Measurements on GaSe (P-6m2) find an ionisation energy of 5.4 eV (ultraviolet photoemission in ultrahigh vacuum). Measurements on GaSe (phase not stated) find an electron affinity of 3.35 eV. At the r²SCAN+rVV10 level, a (0001) slab of gallium(II) selenide (P-6m2, hexagonal) shows an EA (semi-local DFT) of 4.05 eV and an ionization potential (semilocal DFT) of 5.29 eV. According to r²SCAN, S<sub>2</sub>SnTa<sub>4</sub>VW<sub>2</sub> (P4/mmm, tetragonal) has a magnetization M of 0.00 μB/atom. According to r²SCAN, zinc-blende aluminium arsenide has an E<sub>b</sub> (hydrogenic donor) of 47.6 meV, an effective Bohr radius of a hydrogenic donor of 14.6 angstrom and a static relative permittivity ε<sub>r</sub> screening a point charge of 10.2. According to r²SCAN+rVV10, MgBe2Te2Se (P3m1) has a density ρ of 4.41 g/cc, a signed distance to the hull of all other phases (positive above) of 38 meV atom⁻¹ and a cohesive energy of 3.66 eV per atom.